Simulation summary

1. tetragonal Ga<sub>2</sub>CS (P-4m2): HISS mean electron mass 0.26 electron masses
2. Ti2ZnGa (P4/mmm), +1.2% biaxial strain in the (001) plane: r²SCAN density of states within about 0.2 eV of the Fermi level 0.806 states/eV per atom, mean Fermi velocity 2.580 10⁵ m/s, energy relative to the unstrained cell 1.103 meV/atom, mean in-plane stress, positive in tension 1.278 GPa
3. orthorhombic ScInSi<sub>2</sub>O<sub>7</sub> (Imma), -3% isotropic strain within the (001) plane: HSE06 calculated band gap 4.73 eV
4. rhombohedral CuNbO<sub>3</sub> (R-3): PBEsol calculated smallest direct gap 1.185 eV [expt.: CuNbO3 (C2/m): smallest direct gap 2.09 eV (powder, diffuse reflectance)]
5. orthorhombic CuMoO<sub>4</sub> (Cmcm), +2.4% [100] uniaxial strain: optB88-vdW (remark: doubtful: the gap is so narrow that the bands may be crossed or inverted) calculated band gap 0.11 eV
6. Sr4Ti3O10 (I4/mmm), +4.5% shear strain between [110] and [001]: rigid-ion Morse (force field) energy relative to the unstrained cell 5.943 meV/atom, shear stress 3.346 GPa
7. tetragonal MgTe (P4<sub>2</sub>/mnm), +1% [100] uniaxial strain: r²SCAN calculated smallest direct gap 3.090 eV [expt.: unstrained MgTe (F-43m): band gap 3.5 eV (quoted in the Experimental column of Table 1)]
8. tetragonal Al<sub>4</sub>SnSiTe<sub>2</sub> (I-4): r²SCAN volume 28.3 Å³ per atom